PET-OMAD-S (machine-learned potential) run on CaAg2Se2 (P-3m1) finished: Hill shear modulus = 20.95 GPa, VRH Young's modulus = 55.97 GPa, elastic modulus C11 = 89.51 GPa, elastic modulus C12 = 46.33 GPa, elastic modulus C13 = 40.08 GPa, elastic modulus C33 = 80.33 GPa
DFT-PBEsol run on orthorhombic ordered Cd₀.₈Zn₀.₂S₀.₈Te₀.₂ (Imm2) finished: Hill shear modulus = 17.57 GPa, VRH Young's modulus = 47.96 GPa, Voigt-Reuss-Hill Poisson ratio ν_VRH = 0.365, speed of sound (longitudinal, polycrystalline) = 4.040 km/s, speed of sound (shear waves, polycrystal) = 1.862 km/s
PET-OMat-S (machine-learned potential) run on rhombohedral BaZrO₃ (R3̄), in the unit cell of SrZrO₃ finished: Hill shear modulus = 48.29 GPa, VRH Young's modulus = 129.5 GPa, elastic modulus C11 = 228.9 GPa, elastic modulus C12 = 123.5 GPa, elastic modulus C13 = 77.25 GPa, elastic modulus C33 = 213.2 GPa; vs observed: unstrained BaZrO3 (Pm-3m): shear modulus = 97.2 GPa (polycrystal, 96% dense, 298 K), Young's modulus = 240.5 GPa (polycrystal, 96% dense, 298 K)
PET-OMAD-S+D3(BJ) (machine-learned potential) run on trigonal La₂SiBr₂ (P3̄m1) finished: Hill shear modulus = 12.94 GPa, VRH Young's modulus = 34.01 GPa, elastic modulus C11 = 48.77 GPa, elastic modulus C12 = 25.53 GPa, elastic modulus C13 = 24.26 GPa, elastic modulus C33 = 34.32 GPa
MACE-MPA-0 (machine-learned potential) run on tetragonal UIr₂Si₂ (I4/mmm) finished: Hill shear modulus = 94.46 GPa, VRH Young's modulus = 242.2 GPa, Voigt-Reuss-Hill Poisson ratio ν_VRH = 0.282, speed of sound (longitudinal, polycrystalline) = 4.772 km/s, speed of sound (shear waves, polycrystal) = 2.629 km/s, Debye characteristic temperature from elastic data = 342.7 K
PET-OMAD-S (machine-learned potential) run on SrRu2O6 (P-31m) finished: Hill shear modulus = 39.28 GPa, VRH Young's modulus = 103.9 GPa, elastic modulus C11 = 227.3 GPa, elastic modulus C12 = 141.5 GPa, elastic modulus C13 = 54.78 GPa, elastic modulus C33 = 85.92 GPa
MACE-MPA-0 (machine-learned potential) run on hexagonal TaNi₇ (P6̄m2) finished: Hill shear modulus = 74.24 GPa, VRH Young's modulus = 198.7 GPa, elastic modulus C11 = 313.6 GPa, elastic modulus C12 = 176.6 GPa, elastic modulus C13 = 126.4 GPa, elastic modulus C33 = 352.6 GPa
DFT-PBEsol run on tetragonal CsSrP (P4/nmm), in the unit cell of CsCaP finished: Hill shear modulus = 11.29 GPa, VRH Young's modulus = 30.17 GPa, elastic modulus C11 = 48.96 GPa, elastic modulus C12 = 18.89 GPa, elastic modulus C13 = 22.52 GPa
PET-OMat-S (machine-learned potential) run on orthorhombic Ru₆Zn₅P (Immm) finished: Hill shear modulus = 59.36 GPa, VRH Young's modulus = 159.6 GPa, Voigt-Reuss-Hill Poisson ratio ν_VRH = 0.344, speed of sound (longitudinal, polycrystalline) = 5.051 km/s, speed of sound (shear waves, polycrystal) = 2.463 km/s, Debye characteristic temperature from elastic data = 344.8 K
SevenNet-0 (machine-learned potential) run on tetragonal CaPdAl₂Ge (I4mm) finished: Hill shear modulus = 15.77 GPa, VRH Young's modulus = 44.06 GPa, elastic modulus C11 = 81.73 GPa, elastic modulus C12 = 52.29 GPa, elastic modulus C13 = 72.32 GPa, elastic modulus C33 = 129.1 GPa
PET-OMAD-S (machine-learned potential) run on B4N3P (Amm2) finished: Hill shear modulus = 217.0 GPa, VRH Young's modulus = 515.6 GPa, Voigt-Reuss-Hill Poisson ratio ν_VRH = 0.188, Vickers hardness (empirical model) = 32.77 GPa, speed of sound (longitudinal, polycrystalline) = 13.07 km/s, speed of sound (shear waves, polycrystal) = 8.100 km/s
SevenNet-0 (machine-learned potential) run on orthorhombic Ba₄NiTaO₈ (Cmmm) finished: Hill shear modulus = 29.75 GPa, VRH Young's modulus = 78.62 GPa, Voigt-Reuss-Hill Poisson ratio ν_VRH = 0.322, speed of sound (longitudinal, polycrystalline) = 4.131 km/s, speed of sound (shear waves, polycrystal) = 2.119 km/s, Debye characteristic temperature from elastic data = 278.0 K